Simulation summary

With r2SCAN, we obtain for Pt₂Ti₂GeSi (space group R3m) (-0.75% uniaxial strain along [0001]) a strain-induced change in total energy of 0.772 meV atom⁻¹ and a σ (uniaxial, tension positive) of -1.823 GPa.

Calculations on Zn₄S₂SeTe (space group Amm2) with MS-PBEl yield a reciprocal of the direction-averaged inverse hole effective mass of 0.297 m_e.

With HSE06, we obtain for AuAg₂Pd₆Lu₃ (space group C2/m) a density of electronic states g(E) within roughly 0.4 eV on either side of the Fermi level of 0.257 states/eV per atom and a mixing energy relative to LuPd₂Ag and LuPd₂Au in the P4/mmm structure of -1.201 meV atom⁻¹.

With HSE06, we obtain for Lu2Ga2P2SbAs (space group P2) a cell volume per atom of 23 Å³ per atom.

Calculations on V2CuAl (space group P4/mmm) with HSE06 yield a bulk modulus B of 169 GPa.

With PBEsol, we obtain for Ca2ScO3Cl (space group P4/nmm) a reciprocal of the direction-averaged inverse hole effective mass of 1.564 m_e.

With GFN1-xTB (tight binding), we obtain for SnPb₃Se₄ (space group R3̄m) (-3% biaxial strain in the (0001) plane, other dimensions held) (remark: without LO-TO splitting) a highest Γ-point phonon frequency of 211 cm^-1.

Calculations on Ga₂AlK₃Sb₃H₃ (space group Cm) with LDA yield an average electron effective mass of 0.09 m_e.

With BEEF-vdW, we obtain for Pd₃Si (space group C2/m) a density of electronic states g(E) within roughly 0.4 eV on either side of the Fermi level of 0.298 states/eV per atom.

With r2SCAN, we obtain for plattnerite (lead dioxide) a cell volume per atom of 14 Å³ per atom. In the lab, it shows a volume of 13.87 Å³/atom (diffraction).

With SevenNet-0+D3(BJ) (machine-learned potential), we obtain for ReCaF₆ (space group R3̄) a cell volume per atom of 17 Å³ per atom.

With AK13, we obtain for Sn₂K₂Se₅O (space group P1) (remark: doubtful) an average electron effective mass of 1.15 m_e.